Relaxed structures from a DFT study of interstitial Ag in PbZrO3 (Pbam)

They can include metastable forms and reference structures, such as a clean host or a free molecule. Learned potentials proposed many of the starting structures, and made any amorphous part.

A periodic cell (AgO48Pb16Zr16, charge +1), relaxed in HSE06:
81
Lattice="-5.9157 0 8.2202 5.9157 0 8.2202 0 11.8259 0" pbc="T T T"
O -0.143 8.975 1.762
O 0.222 2.832 1.901
Zr 1.432 4.513 2.012
Zr -1.404 7.404 2.054
O -0.007 5.916 2.16
O -0.024 11.803 2.369
O -1.365 1.809 4.098
Pb 0.942 1.854 4.095
O 1.628 4.165 4.095
Pb -1.842 4.486 4.064
Pb 1.847 7.408 4.133
O -1.608 7.724 4.1
O 1.3 9.973 4.1
Pb -1.097 10.453 4.123
O -2.925 5.906 5.784
O 2.986 5.909 5.81
O -0.002 11.819 5.827
O 0.046 5.959 6.036
O -2.919 11.809 6.04
Zr -1.394 7.395 6.149
Zr -1.549 1.46 6.173
Zr 1.448 4.503 6.179
Zr 1.487 10.326 6.205
Zr -4.33 10.377 6.175
O 0.204 2.846 6.295
O 2.984 11.818 6.29
O -2.778 3.073 6.411
O 3.15 3.073 6.386
O -3.133 8.727 6.393
O 2.771 8.726 6.369
O -0.174 9.006 6.415
Pb 1.251 1.527 8.12
Pb 4.703 10.294 8.129
O -1.134 1.203 8.185
O 4.781 1.197 8.233
Pb -1.756 4.373 8.194
Pb 4.163 4.361 8.213
O -4.108 4.756 8.205
O 1.799 4.754 8.215
O -1.762 7.07 8.203
O 4.149 7.07 8.213
Pb -4.125 7.463 8.202
Pb 1.798 7.455 8.219
O -4.746 10.635 8.185
O 1.165 10.632 8.232
Pb -4.676 1.522 8.277
Pb -1.217 10.3 8.297
O 0.213 2.822 10.005
O 3.172 3.105 10.029
O -3.113 8.759 10.029
O 2.819 8.762 9.997
O -2.951 0.015 10.129
O -2.722 3.118 10.07
O -0.167 8.984 10.125
Zr 4.367 1.45 10.243
Zr -1.452 1.498 10.213
Zr -1.41 7.324 10.236
Zr -4.433 10.321 10.219
Zr 1.587 10.367 10.243
Zr 1.431 4.432 10.267
O 2.955 0.021 10.38
O -0.017 5.863 10.383
O 0.038 0.014 10.589
O -2.959 5.933 10.612
O 2.958 5.928 10.634
Pb 1.134 1.372 12.293
O -1.262 1.859 12.319
O 1.645 4.109 12.318
Pb -1.81 4.4 12.263
O -1.591 7.668 12.322
Pb -0.904 9.968 12.321
O 1.402 10.024 12.319
Ag -2.94 11.82 12.319
Pb 1.878 7.33 12.359
O 0.065 0.033 14.055
O 0.049 5.917 14.261
Zr -1.45 1.505 14.417
Zr 1.439 4.422 14.365
Zr -1.397 7.311 14.404
O -0.185 8.998 14.516
O 0.178 2.856 14.658

A periodic cell (AgO48Pb16Zr16, net moment 1 μB), relaxed in HSE06:
81
Lattice="-5.9157 0 8.2202 5.9157 0 8.2202 0 11.8259 0" pbc="T T T"
O -0.134 8.96 1.734
O 0.242 2.818 1.962
Zr 1.434 4.503 2.01
Zr -1.4 7.4 2.046
O -0.002 5.917 2.169
O -0.059 11.776 2.352
O -1.383 1.776 4.098
Pb 0.96 1.827 4.099
O 1.681 4.149 4.096
Pb -1.837 4.469 4.07
Pb 1.835 7.409 4.132
O -1.609 7.758 4.1
O 1.135 9.881 4.099
Pb -1.157 10.405 4.118
O -2.934 5.938 5.766
O -0.036 11.795 5.844
O 2.992 5.889 5.852
O 0.042 5.953 6.029
O -2.964 0.046 6.182
Zr -1.535 1.468 6.174
Zr 4.466 1.491 6.219
O 0.223 2.833 6.227
Zr 1.447 4.491 6.184
Zr -1.392 7.392 6.156
Zr 1.498 10.345 6.165
Zr -4.331 10.393 6.162
O 2.88 0.108 6.435
O -2.749 3.109 6.401
O 3.155 3.083 6.411
O 2.774 8.738 6.354
O -3.112 8.755 6.424
O -0.163 8.989 6.449
Pb 1.343 1.415 8.083
O -1.099 1.276 8.181
O 4.818 1.264 8.239
Pb 4.156 4.348 8.2
Pb -1.763 4.362 8.203
O -4.121 4.744 8.199
O 1.785 4.744 8.223
O -1.758 7.069 8.204
O 4.152 7.066 8.213
Pb -4.132 7.491 8.203
Pb 1.792 7.479 8.217
Pb 4.729 10.285 8.15
O -4.755 10.657 8.204
O 1.157 10.657 8.212
Pb -4.591 1.423 8.321
Pb -1.192 10.285 8.269
O -3.055 0.13 9.993
O -2.721 3.124 10.042
O 3.194 3.133 10.035
O -3.112 8.769 10.042
O 2.835 8.784 9.97
O -0.138 8.952 10.072
O 2.907 0.085 10.238
Zr -1.458 1.486 10.189
Zr 4.381 1.457 10.243
O 0.203 2.829 10.151
Zr -1.405 7.31 10.235
Zr 1.432 4.422 10.268
Zr -4.421 10.34 10.254
Zr 1.585 10.379 10.254
O 0 5.874 10.394
O -2.948 5.913 10.57
O -0.003 11.813 10.57
O 2.955 5.954 10.653
Pb 1.092 1.403 12.276
O -1.346 1.808 12.319
O 1.7 4.113 12.319
Pb -1.811 4.368 12.272
O -1.643 7.637 12.322
Pb -0.912 9.919 12.326
O 1.621 10.158 12.317
Ag -2.889 11.755 12.32
Pb 1.878 7.349 12.355
O 0.013 11.822 14.074
O 0.053 5.916 14.245
Zr 1.437 4.411 14.366
Zr -1.395 7.296 14.406
O 0.166 2.865 14.527
O -0.156 8.962 14.565

A periodic cell (AgO48Pb16Zr16, charge -1), relaxed in HSE06:
81
Lattice="-5.9157 0 8.2202 5.9157 0 8.2202 0 11.8259 0" pbc="T T T"
O -0.139 8.949 1.718
O 0.238 2.827 2.004
Zr 1.435 4.494 2.01
Zr -1.404 7.394 2.039
Zr 1.515 10.357 2.12
O 0.018 5.934 2.179
O -0.062 11.766 2.357
O -1.418 1.746 4.096
Pb 0.974 1.804 4.101
O 1.73 4.172 4.096
Pb -1.829 4.448 4.077
Pb 1.805 7.403 4.121
O -1.626 7.779 4.1
O 0.966 9.709 4.097
Pb -1.227 10.36 4.118
O -2.931 5.943 5.753
O -0.038 11.785 5.843
O 3.019 5.867 5.907
O 0.056 5.962 6.021
Zr 1.526 10.364 6.071
O -2.979 0.072 6.248
Zr -1.517 1.476 6.172
Zr 4.462 1.47 6.239
O 0.212 2.85 6.172
Zr 1.45 4.481 6.185
Zr -1.393 7.385 6.16
Zr -4.338 10.404 6.154
O 2.768 8.738 6.323
O -2.749 3.115 6.396
O 3.143 3.073 6.427
O -3.109 8.771 6.429
O -0.164 8.977 6.465
O 2.859 0.166 6.569
Pb 1.443 1.315 8.101
O -1.093 1.346 8.171
Pb -1.781 4.348 8.214
Pb 4.136 4.334 8.18
O -4.139 4.733 8.195
O 1.764 4.738 8.228
O -1.75 7.09 8.203
O 4.161 7.086 8.213
Pb -4.135 7.536 8.226
Pb 1.789 7.528 8.192
Pb -1.147 10.267 8.227
Pb 4.766 10.268 8.183
O -4.74 10.653 8.224
O 1.17 10.651 8.191
Pb -4.512 1.34 8.313
O 4.837 1.322 8.251
O -3.081 0.193 9.885
O -2.726 3.125 10.037
O 3.189 3.132 10.031
O 2.833 8.798 9.968
O -0.126 8.946 10.039
O -3.126 8.763 10.081
O 2.892 0.108 10.162
Zr -1.46 1.471 10.165
Zr 4.396 1.465 10.246
Zr -1.404 7.307 10.236
O 0.171 2.866 10.255
Zr 1.434 4.426 10.268
Zr 1.571 10.386 10.265
O 0.022 5.898 10.401
O -2.924 5.896 10.52
O -0.01 11.822 10.544
O 2.96 5.955 10.67
Pb 1.064 1.456 12.271
O -1.405 1.761 12.322
O 1.736 4.113 12.322
Pb -1.8 4.322 12.258
O -1.648 7.631 12.322
Pb -0.952 9.913 12.339
O 1.715 10.224 12.316
Ag -2.887 11.75 12.308
Pb 1.883 7.343 12.356
O 0.001 11.819 14.099
O 0.073 5.935 14.24
O 0.135 2.894 14.432
Zr 1.435 4.41 14.367
Zr -1.396 7.287 14.402
O -0.146 8.956 14.59

A periodic cell (AgO48Pb16Zr16, charge -2, net moment 1 μB), relaxed in HSE06 with forces of up to 0.13 eV/Å left:
81
Lattice="-5.9157 0 8.2202 5.9157 0 8.2202 0 11.8259 0" pbc="T T T"
O -0.027 11.815 1.678
O 0.2 2.825 1.99
Zr 1.407 4.474 2.021
Zr -1.447 7.359 2.026
Zr -1.489 1.434 2.089
O -0.216 8.999 2.07
O -0.02 5.908 2.224
O -0.972 1.376 4.114
Pb 1.318 1.73 4.139
O 1.635 4.126 4.108
Pb -1.803 4.576 4.13
Pb 1.792 7.291 4.099
O -1.684 7.689 4.108
Pb -1.301 10.064 4.104
O 1.2 10.461 4.109
O -2.941 5.88 5.808
O 2.895 5.955 5.807
O -0.042 5.894 5.979
O -3.021 0.038 6.132
Zr -1.492 1.428 6.139
O -0.206 8.994 6.141
O 2.928 0.035 6.236
Zr 4.359 1.508 6.208
O 0.217 2.814 6.212
O -2.778 3.099 6.178
Zr 1.406 4.489 6.201
Zr -1.452 7.365 6.19
O 2.767 8.755 6.233
Zr 1.509 10.39 6.156
O 3.168 3.186 6.261
O -3.179 8.677 6.349
O -0.028 11.812 6.545
Pb -4.74 1.468 8.148
O -1.51 1.737 8.181
Pb -1.781 4.133 8.182
O -4.155 4.549 8.219
O 1.749 4.566 8.219
O -1.721 7.253 8.222
O 4.186 7.261 8.215
Pb -4.168 7.737 8.215
Pb 1.754 7.732 8.223
O -4.595 10.092 8.193
Pb -1.123 10.368 8.237
Pb 4.796 10.362 8.191
Pb 1.189 1.457 8.276
O 4.407 1.73 8.263
Pb 4.138 4.146 8.271
O 1.319 10.081 8.25
O -0.04 0.028 9.704
O 0.165 2.843 10.108
O 2.714 8.663 10.104
O -2.952 0.003 10.216
Zr -1.534 1.497 10.247
O 3.135 3.104 10.238
O -2.742 3.174 10.182
Zr -1.435 7.301 10.243
O -3.166 8.74 10.2
O 2.892 0.037 10.308
Zr 1.398 4.473 10.26
O -0.009 5.909 10.31
O -0.242 9.01 10.335
Zr -4.409 10.401 10.282
Zr 1.462 10.369 10.398
O -3.009 5.947 10.63
O 2.982 5.878 10.63
O -1.681 1.751 12.336
Pb 1.982 1.821 12.31
O 1.511 4.171 12.329
Pb -1.842 4.31 12.333
Pb 1.801 7.474 12.309
O -1.605 7.564 12.329
O 2.042 9.824 12.332
Pb -1.698 9.883 12.287
Ag -0.02 0.124 12.367
O -0.211 8.99 14.347
Zr 1.475 10.355 14.266
Zr 1.389 4.476 14.398
O -0.03 5.892 14.351
Zr -1.433 7.316 14.407
O 0.157 2.846 14.571
O -0.05 0.024 14.923

A periodic cell (AgO48Pb16Zr16, charge -3), relaxed in HSE06:
81
Lattice="-5.9157 0 8.2202 5.9157 0 8.2202 0 11.8259 0" pbc="T T T"
O 0.206 2.787 1.819
O -0.044 8.878 1.828
O -0.199 5.75 1.912
Zr 1.425 4.452 2.03
Zr -1.442 7.417 2.056
O -0.06 11.797 2.48
Pb 1.069 1.366 4.094
O -1.296 1.875 4.115
O 1.276 4.338 4.117
Pb -1.641 4.351 4.087
Pb 1.677 7.354 4.114
O -1.329 7.573 4.115
O 1.317 10.023 4.115
Pb -1.078 10.297 4.129
O -3.084 6.003 5.809
O -0.053 11.801 5.755
O -3.064 0.131 6.026
O 2.872 0.069 6.098
O 2.649 6.185 6.05
Zr -1.552 1.502 6.201
Zr 4.374 1.475 6.202
Zr 1.423 4.45 6.198
Zr -1.441 7.412 6.174
Zr 1.537 10.345 6.211
Zr -4.343 10.362 6.161
O -0.183 5.768 6.327
O -2.996 8.88 6.33
O 0.185 2.808 6.436
O 3.053 3.028 6.405
O -2.723 3.111 6.416
O -0.054 8.889 6.394
O 2.924 8.937 6.534
Pb 4.742 10.313 7.988
Pb 1.734 7.297 8.124
O -1.207 1.175 8.21
O 4.712 1.191 8.24
Pb -4.669 1.567 8.223
Pb 1.233 1.557 8.217
Pb 4.352 4.602 8.188
O -4.161 4.687 8.187
O -1.838 7.087 8.229
O 4.077 7.079 8.224
O -4.7 10.669 8.216
O 1.212 10.664 8.235
Pb -1.562 4.599 8.26
O 1.772 4.695 8.265
Pb -4.18 7.304 8.319
Pb -1.17 10.309 8.457
O -2.993 8.937 9.922
O -2.853 3.033 10.038
O -0.155 5.782 9.968
O 0.27 2.708 10.127
O 3.222 3.138 10.051
O -0.091 8.865 10.109
O 2.925 8.883 10.124
Zr -1.536 1.474 10.249
Zr 4.362 1.497 10.247
Zr -4.381 10.343 10.238
Zr 1.506 4.429 10.331
Zr 1.573 10.364 10.291
O -3.053 0.077 10.362
O 2.848 0.136 10.415
O -3.27 6.183 10.4
Zr -1.49 7.414 10.368
O -0.19 11.632 10.369
O 2.827 6.008 10.65
O -1.305 1.435 12.335
Ag -2.381 3.614 12.332
O 2.079 3.72 12.334
Pb -0.498 5.391 12.335
Pb 1.773 7.406 12.332
O -2.067 8.089 12.336
O 1.254 10.261 12.336
Pb -1.191 10.541 12.333
Pb 1.232 1.556 12.356
Zr 1.51 4.432 14.337
Zr -1.492 7.415 14.301
O -0.19 11.633 14.302
O 0.269 2.704 14.525
O -0.094 8.869 14.569
O -0.148 5.791 14.694

A periodic cell (AgO48Pb16Zr16, charge -4, net moment 1 μB), relaxed in HSE06:
81
Lattice="-5.9157 0 8.2202 5.9157 0 8.2202 0 11.8259 0" pbc="T T T"
O -0.04 11.809 1.688
O 0.205 2.832 1.963
Zr 1.426 4.473 2.028
Zr -1.44 7.356 2.021
O -0.187 8.989 2.015
Zr -1.517 1.469 2.141
O -0.003 5.91 2.244
O -0.845 1.362 4.112
Pb 1.424 1.674 4.123
O 1.639 4.074 4.107
Pb -1.876 4.552 4.109
Pb 1.833 7.278 4.108
O -1.662 7.711 4.109
Pb -1.356 10.098 4.109
O 0.935 10.496 4.108
O 2.936 5.915 5.723
O -2.953 5.905 5.785
O -0.006 5.908 5.972
O -2.998 0.015 6.107
Zr -1.513 1.461 6.083
Zr 1.58 10.345 6.09
Zr 4.42 1.494 6.208
O -2.779 3.132 6.236
Zr 1.428 4.474 6.19
Zr -1.439 7.354 6.198
O -0.19 8.988 6.201
O 2.812 0.167 6.289
O 0.211 2.827 6.25
O 3.158 3.163 6.306
O 2.719 8.633 6.346
O -3.131 8.72 6.341
O -0.036 11.808 6.532
Pb 1.225 1.367 8.099
Pb -1.109 10.378 8.118
O -1.507 1.703 8.158
Pb -1.756 4.112 8.186
Pb 4.163 4.114 8.249
O -4.177 4.625 8.221
O 1.73 4.632 8.215
O -1.707 7.169 8.215
O 4.211 7.164 8.223
Pb -4.216 7.746 8.166
O -4.506 10.164 8.24
O 1.401 10.162 8.197
Pb -4.697 1.369 8.348
O 4.405 1.7 8.282
Pb 1.7 7.74 8.274
Pb 4.797 10.385 8.327
O -0.035 0.01 9.688
O -3.106 0.172 10.144
O 0.108 2.899 10.104
O -2.748 3.17 10.134
O -3.19 8.641 10.1
O 2.795 8.73 10.089
O -0.071 8.861 10.088
Zr -1.496 1.491 10.232
O 3.146 3.149 10.189
Zr 1.374 4.459 10.25
Zr -1.422 7.359 10.246
O 2.916 0.015 10.322
Zr -4.336 10.351 10.348
Zr 1.438 10.355 10.341
O -0.051 5.878 10.412
O -2.982 5.919 10.715
O 2.96 5.912 10.655
Ag -0.025 0.064 12.328
Pb 2.012 1.7 12.323
O -1.748 1.75 12.328
O 1.577 4.112 12.328
Pb -1.803 4.324 12.324
Pb 1.795 7.487 12.341
O -1.615 7.77 12.33
O 1.868 9.856 12.33
Pb -1.943 10.123 12.34
O -0.042 5.887 14.246
Zr 1.43 10.361 14.318
Zr 1.372 4.456 14.407
Zr -1.422 7.359 14.414
O 0.096 2.907 14.559
O -0.075 8.864 14.573
O -0.038 0.009 14.977

A periodic cell (AgO48Pb16Zr16, charge -5), relaxed in HSE06 with forces of up to 0.11 eV/Å left:
81
Lattice="-5.9157 0 8.2202 5.9157 0 8.2202 0 11.8259 0" pbc="T T T"
O -0.202 9.092 1.745
O -0.19 3.178 2.004
Zr -1.457 1.425 2.12
Zr 1.49 4.508 2.127
O 0.147 6.124 2.145
Zr -1.395 7.362 2.055
Zr 1.45 10.402 2.098
O -0.015 11.81 2.906
Pb -1.461 4.203 4.008
Pb 1.857 7.499 4.043
O -1.545 7.644 4.106
O 1.373 9.959 4.146
O -1.191 1.871 4.212
O 1.118 4.322 4.169
Pb 1.21 1.467 4.252
Pb -1.242 10.396 4.333
O -2.958 3.069 5.792
O 0.123 0.103 5.89
O 3.054 5.855 5.918
O -2.835 11.732 5.879
O 2.968 2.937 5.971
O -2.906 5.918 5.969
O 3.058 11.748 6.027
O -3.227 8.703 6.112
Zr 1.562 4.465 6.164
O 0.154 6.083 6.21
Zr -1.387 7.327 6.153
Zr 1.556 10.312 6.173
Zr -1.607 1.509 6.279
O 2.73 8.656 6.256
O -0.242 9.1 6.29
O -0.001 2.978 6.593
Pb -5.305 0.594 8.216
O -0.993 0.794 8.218
O 4.316 1.727 8.214
Ag -3.457 2.462 8.222
Pb 4.698 4.107 8.212
Pb -1.245 4.236 8.212
O -4.54 4.543 8.22
O 1.809 4.67 8.216
Pb 1.821 7.235 8.214
O 4.178 7.179 8.218
O -1.753 7.512 8.218
Pb -4.131 7.723 8.207
O -4.042 10.227 8.218
Pb -1.311 10.194 8.219
Pb 4.487 10.233 8.224
O 1.281 10.544 8.218
Pb 1.2 1.364 8.268
O -0.004 2.982 9.837
Zr -1.614 1.51 10.159
O 0.15 6.08 10.218
O 2.724 8.648 10.18
O -0.247 9.11 10.151
Zr 1.567 4.47 10.274
Zr -1.391 7.326 10.281
O -3.22 8.702 10.324
Zr 1.559 10.308 10.265
O 2.95 2.919 10.446
O 3.073 11.737 10.394
O 0.164 0.141 10.516
O 3.064 5.847 10.512
O -2.903 5.912 10.476
O -2.822 11.724 10.556
O -2.967 3.064 10.673
Pb -1.256 10.366 12.116
Pb 1.213 1.469 12.194
O -1.183 1.872 12.221
O 1.133 4.323 12.268
O -1.539 7.651 12.33
O 1.367 9.966 12.288
Pb -1.478 4.197 12.427
Pb 1.862 7.503 12.396
O -0.027 11.805 13.523
Zr -1.456 1.423 14.312
Zr 1.491 4.508 14.306
O 0.143 6.121 14.3
Zr 1.444 10.409 14.34
O -0.178 3.168 14.434
Zr -1.397 7.361 14.381
O -0.203 9.092 14.688

A periodic cell (AgO48Pb16Zr16, charge +3, net moment 2 μB), relaxed in HSE06:
81
Lattice="-5.9157 0 8.2202 5.9157 0 8.2202 0 11.8259 0" pbc="T T T"
O 0.055 2.994 1.894
O -0.236 9.072 1.868
Zr 1.421 4.564 2.089
Zr -1.417 7.391 2.053
O 0.067 6.015 2.195
O 0.027 0.027 2.289
O -1.44 1.751 4.146
O 1.658 4.17 4.124
Pb -1.806 4.422 4.058
Pb 1.85 7.431 4.142
O -1.613 7.748 4.109
O 1.281 10.011 4.104
Pb -1.107 10.265 4.132
Pb 1.194 1.554 4.725
O -2.875 5.839 5.84
O 3.008 5.901 5.831
O -0.031 0.003 5.871
O 2.809 0.094 5.998
Zr 4.303 1.454 6.134
O 0.05 5.975 6.051
Zr -4.401 10.23 6.14
O -3.066 0.04 6.22
Zr -1.598 1.44 6.185
Zr 1.432 4.538 6.183
Zr -1.415 7.369 6.155
Zr 1.518 10.295 6.181
O 0.201 2.813 6.314
O 3.094 3.063 6.318
O 2.76 8.72 6.334
O -0.223 9.049 6.334
O -3.138 8.702 6.358
O -2.901 2.98 6.526
Pb -4.738 1.313 7.528
O -1.138 1.193 8.227
O 4.698 1.239 8.189
Pb 4.156 4.291 8.235
Pb -1.838 4.374 8.199
O -4.123 4.838 8.235
O 1.79 4.754 8.228
O -1.76 7.111 8.225
O 4.145 7.128 8.225
Pb -4.132 7.406 8.223
Pb 1.79 7.43 8.232
Pb -1.194 10.293 8.223
Pb 4.737 10.345 8.247
O -4.738 10.591 8.213
O 1.19 10.594 8.22
Pb 1.213 1.485 8.329
O 3.113 3.068 10.043
O 0.181 2.846 10.106
O -2.828 3.02 10.055
O -3.159 8.688 10.111
O 2.732 8.684 10.11
O -0.249 9.074 10.149
Ag -4.354 1.503 10.208
Zr -1.426 1.442 10.279
Zr 4.359 1.466 10.301
Zr 1.437 4.469 10.283
Zr -1.392 7.345 10.266
Zr -4.387 10.262 10.264
Zr 1.568 10.351 10.264
O -2.895 11.756 10.343
O 2.981 11.807 10.343
O 0.108 5.997 10.418
O 0.091 0.061 10.537
O -2.863 5.862 10.623
O 3.026 5.879 10.637
Pb 1.153 1.507 12.234
Pb 1.84 7.363 12.25
Pb -1.125 10.157 12.224
O -1.3 1.753 12.327
O 1.676 4.109 12.337
O -1.606 7.755 12.334
O 1.299 10.063 12.325
Pb -1.837 4.443 12.386
O 0.092 0.123 14.202
O 0.047 5.964 14.252
Zr 1.432 4.513 14.369
Zr -1.402 7.375 14.406
O 0.147 2.881 14.557
O -0.221 9.053 14.558

A periodic cell (AgO48Pb16Zr16, charge +3), relaxed in DD-RSH-CAM with forces of up to 0.12 eV/Å left:
81
Lattice="-5.9157 0 8.2202 5.9157 0 8.2202 0 11.8259 0" pbc="T T T"
O 0.102 0.125 2.031
O 0.128 2.912 2.027
Zr -1.405 7.347 2.038
Zr 1.44 4.599 2.063
O -0.019 5.929 2.103
O -0.259 9.084 2.056
Pb -1.787 4.223 3.989
O -1.399 1.686 4.135
O 1.649 4.328 4.13
O -1.633 7.682 4.108
Pb -1.148 10.053 4.148
O 1.233 10.167 4.115
Pb 1.868 7.425 4.255
Pb 1.341 1.593 4.842
O 3.016 5.901 5.923
O 2.888 0.026 6.096
Zr -1.546 1.379 6.14
O 3.096 3.032 6.081
O -2.863 5.841 6.135
O 0.089 6.034 6.15
Zr -1.43 7.337 6.145
Zr -4.384 10.296 6.121
O -3.05 0.041 6.234
O 0.073 0.099 6.167
Zr 4.377 1.366 6.159
O 0.167 2.899 6.25
Zr 1.407 4.575 6.194
O 2.718 8.688 6.17
O -0.246 9.065 6.181
Zr 1.512 10.333 6.164
O -2.864 2.986 6.316
O -3.152 8.728 6.257
Pb -4.541 1.504 7.482
Pb -1.887 4.187 8.048
Pb 4.821 10.169 8.138
O -1.281 1.667 8.231
O 4.453 1.694 8.209
Pb 4.176 4.018 8.227
O 1.756 4.343 8.232
O -4.21 4.466 8.22
O -1.654 7.524 8.23
O 4.221 7.548 8.223
Pb -4.034 7.595 8.169
O -4.672 10.137 8.222
O 1.298 10.095 8.225
Pb 1.092 1.684 8.316
Pb 1.799 7.703 8.251
Pb -1.141 10.05 8.292
O 0.002 11.811 10.133
O -3.118 8.749 10.209
O 2.959 0.006 10.279
O -3.035 0.051 10.278
Zr -1.418 1.4 10.289
Zr 4.34 1.419 10.295
Ag -4.4 1.517 10.261
O 0.227 2.825 10.274
O -2.959 2.902 10.255
O 3.212 3.146 10.281
Zr 1.454 4.546 10.256
Zr -1.409 7.29 10.282
O 2.695 8.69 10.274
O -0.227 9.017 10.267
Zr -4.412 10.228 10.291
Zr 1.549 10.415 10.29
O -2.901 5.884 10.426
O 0.123 6.014 10.361
O 2.98 5.941 10.527
Pb 1.823 7.473 12.097
O -1.245 1.588 12.319
Pb 1.167 1.837 12.257
O 1.703 4.19 12.33
O -1.636 7.665 12.336
Pb -1.157 10.021 12.27
O 1.235 10.188 12.321
Pb -1.905 4.309 12.501
O 0.186 2.857 14.339
O 0.012 5.951 14.322
Zr 1.427 4.58 14.376
Zr -1.398 7.341 14.41
O -0.254 9.063 14.401
O 0.024 0.032 14.531

A periodic cell (AgO48Pb16Zr16, charge +2, net moment 1 μB), relaxed in DD-RSH-CAM with forces of up to 0.12 eV/Å left:
81
Lattice="-5.9157 0 8.2202 5.9157 0 8.2202 0 11.8259 0" pbc="T T T"
O -0.17 8.985 1.802
O 0.269 2.811 1.954
Zr 1.437 4.54 2.02
O 0.005 5.919 2.146
Zr -1.403 7.374 2.059
O -0.025 11.788 2.323
O -1.282 1.805 4.099
Pb 0.959 1.891 4.097
O 1.65 4.119 4.097
Pb -1.874 4.432 4.059
Pb 1.868 7.468 4.136
O -1.632 7.691 4.1
O 1.329 10.039 4.099
Pb -1.083 10.425 4.127
O -2.933 5.913 5.848
O 2.98 5.915 5.808
O -0.014 11.799 5.871
O -2.926 11.816 5.999
O 0.045 5.947 6.05
Zr -1.39 7.362 6.142
Zr -1.545 1.434 6.153
O 0.258 2.817 6.242
Zr 1.453 4.53 6.173
Zr 1.458 10.315 6.222
Zr -4.339 10.408 6.153
O 2.979 11.824 6.184
O -3.153 8.74 6.337
O 2.741 8.723 6.345
O -2.75 3.071 6.358
O 3.185 3.085 6.366
O -0.192 9.007 6.373
Pb 1.214 1.625 8.107
Pb 4.744 10.2 8.121
O -1.156 1.308 8.171
O 4.757 1.301 8.249
Pb -1.804 4.304 8.161
O -4.128 4.637 8.216
O 1.78 4.634 8.207
O -1.743 7.191 8.211
O 4.169 7.19 8.201
Pb -4.076 7.533 8.163
O -4.721 10.528 8.169
O 1.189 10.527 8.246
Pb -4.714 1.621 8.291
Pb 4.113 4.293 8.252
Pb 1.846 7.525 8.252
Pb -1.177 10.204 8.308
O 0.23 2.82 10.047
O -2.696 3.115 10.086
O 3.191 3.091 10.083
O -3.149 8.744 10.053
O 2.789 8.762 10.054
O -2.943 0.007 10.233
Zr -1.42 1.512 10.195
Zr -1.415 7.298 10.243
O -0.221 9.011 10.175
Zr -4.461 10.306 10.201
Zr 4.375 1.419 10.265
Zr 1.427 4.465 10.275
Zr 1.582 10.394 10.263
O 2.96 0.014 10.42
O -0.013 5.877 10.368
O 0.049 0.032 10.547
O -2.949 5.921 10.614
O 2.967 5.92 10.57
Ag -2.939 0.001 12.319
Pb 1.121 1.401 12.287
O -1.293 1.791 12.319
O 1.668 4.139 12.319
Pb -1.829 4.35 12.264
O -1.613 7.711 12.321
Pb -0.923 9.935 12.32
O 1.318 10.027 12.318
Pb 1.91 7.388 12.365
O 0.062 0.043 14.097
O 0.035 5.912 14.273
Zr -1.419 1.522 14.436
Zr 1.438 4.454 14.359
Zr -1.401 7.286 14.396
O -0.231 9.018 14.463
O 0.206 2.845 14.619

A periodic cell (AgO48Pb16Zr16, charge +1), relaxed in DD-RSH-CAM with forces of up to 0.14 eV/Å left:
81
Lattice="-5.9157 0 8.2202 5.9157 0 8.2202 0 11.8259 0" pbc="T T T"
O -0.164 8.984 1.812
O 0.245 2.839 1.942
Zr 1.426 4.546 2.019
O -0.002 5.926 2.14
Zr -1.401 7.386 2.056
O -0.019 11.798 2.31
O -1.323 1.793 4.099
Pb 0.955 1.896 4.094
O 1.655 4.169 4.096
Pb -1.88 4.44 4.056
Pb 1.88 7.489 4.14
O -1.633 7.707 4.1
O 1.305 10.022 4.1
Pb -1.05 10.398 4.129
O -2.932 5.913 5.825
O 2.978 5.918 5.859
O -0.007 11.808 5.885
O -2.924 11.815 6.048
Zr -1.546 1.438 6.15
O 0.042 5.955 6.056
Zr -1.388 7.372 6.146
Zr 4.46 1.482 6.217
Zr 1.445 4.534 6.171
Zr -4.336 10.404 6.151
Zr 1.492 10.355 6.225
O 0.233 2.845 6.253
O -3.147 8.736 6.347
O 2.749 8.731 6.331
O 2.979 11.824 6.306
O -2.756 3.073 6.367
O 3.175 3.077 6.352
O -0.189 9.007 6.362
Pb 1.208 1.628 8.117
Pb 4.75 10.197 8.128
O -1.147 1.339 8.171
O 4.766 1.33 8.25
Pb -1.804 4.291 8.182
Pb 4.113 4.278 8.226
O -4.128 4.633 8.213
O 1.777 4.628 8.21
O -1.739 7.197 8.208
O 4.172 7.193 8.206
Pb -4.076 7.547 8.189
Pb 1.849 7.537 8.227
O -4.731 10.502 8.168
O 1.177 10.5 8.248
Pb -4.723 1.62 8.278
Pb -1.171 10.199 8.299
O 2.797 8.762 10.041
O -2.945 0.009 10.112
O 0.227 2.821 10.06
O -2.701 3.112 10.107
O 3.187 3.096 10.075
O -3.138 8.754 10.066
Zr -1.455 1.469 10.192
Zr -1.406 7.293 10.244
O -0.196 8.983 10.165
Zr -4.428 10.345 10.199
Zr 4.372 1.423 10.267
Zr 1.427 4.454 10.271
Zr 1.584 10.389 10.265
O 2.958 0.016 10.371
O -0.011 5.867 10.363
O 0.041 0.024 10.533
O -2.952 5.925 10.566
O 2.965 5.923 10.594
Pb -1.838 4.319 12.25
Pb 1.087 1.425 12.285
O -1.27 1.809 12.319
O 1.669 4.126 12.319
O -1.618 7.662 12.322
Pb -0.918 9.927 12.322
O 1.359 10.041 12.318
Ag -2.94 11.822 12.319
Pb 1.917 7.375 12.368
O 0.057 0.036 14.114
O 0.043 5.905 14.281
Zr 1.437 4.441 14.363
Zr -1.391 7.279 14.396
O -0.207 8.99 14.475
O 0.199 2.848 14.61
